YNiGe2 in R-3m by HSE12 => mean atomic volume 18 Å³/atom
SnTa<sub>5</sub> in Cmmm by r²SCAN+D3(BJ) => formation enthalpy -0.1 eV per atom
Cd<sub>2</sub>Na<sub>2</sub>SSe<sub>2</sub> in C2/m by r2SCAN => formation enthalpy -1.0 eV per atom
Y<sub>3</sub>LaO<sub>6</sub> in Cm by r2SCAN => static relative permittivity 22
ZnAgLiSiSe<sub>3</sub>Te in P1 by r2SCAN (remark: doubtful) => hole eff. mass (directional harmonic avg.) 0.699 mₑ
TlHgAs<sub>3</sub>O<sub>6</sub> in R3 by HSE03 => Debye temperature from elastic constants 175.2 K
PtMo<sub>3</sub>Nb<sub>4</sub> in Pmmm by LDA (remark: doubtful: it includes the strain energy of another functional's geometry) => formation enthalpy -0.2 eV per atom
ScNaSeTe in R3m by mBEEF => conduction-band effective mass 0.70 mₑ
ZnMg<sub>3</sub>Se<sub>4</sub> in R-3m, external pressure of 10 GPa by r2SCAN => unit-cell edge length a 3.698 Å, lattice parameter c 36.22 Å, D<sub>calc</sub> 5.274 g cm⁻³, mean NN distance 2.607 Å, min. Se–1NN distance 2.584 Å, distance from Se to its farthest first-shell neighbor 2.632 Å
rhombohedral ordered CdS₀.₂₅Se₀.₂₅Te₀.₅ in R3m, biaxially strained by +1% in the (0001) plane, cell otherwise fixed by HSE06 => calculated minimum direct band gap 0.921 eV, strain energy 1.971 meV atom⁻¹, average in-plane normal stress (+ tensile, − compressive) 0.994 GPa
Al<sub>3</sub>In<sub>2</sub>Sc<sub>2</sub>N<sub>7</sub> in R3m by PET-OMat-S (machine-learned potential) => mean atomic volume 11 Å³/atom
RuTi<sub>2</sub> in P-3m1 by HSE06 => calculated bandgap energy 0.0 eV
W<sub>3</sub>Mo<sub>2</sub>Ta in P4/mmm by PBEsol => room-temperature resistivity 5 μΩ-cm
rock-salt burnt lime, uniaxially strained by -0.8% along [110] by LDA => static relative permittivity 15; vs observed: unstrained CaO (Fm-3m): static permittivity 11.8 (283 K, dielectric measurement at 2 MHz)
Ga<sub>2</sub>InP<sub>2</sub>As in I-4m2, external pressure of 3 GPa by r2SCAN => unit-cell edge length a 3.955 Å, lattice parameter c 16.89 Å, D<sub>calc</sub> 4.919 g cm⁻³, mean NN distance 2.394 Å, min. In–1NN distance 2.504 Å, distance from In to its farthest first-shell neighbor 2.504 Å
CaSbAsO6 in P312 by HSE06 => calculated minimum direct band gap 5.337 eV, hole eff. mass (directional harmonic avg.) 3.756 mₑ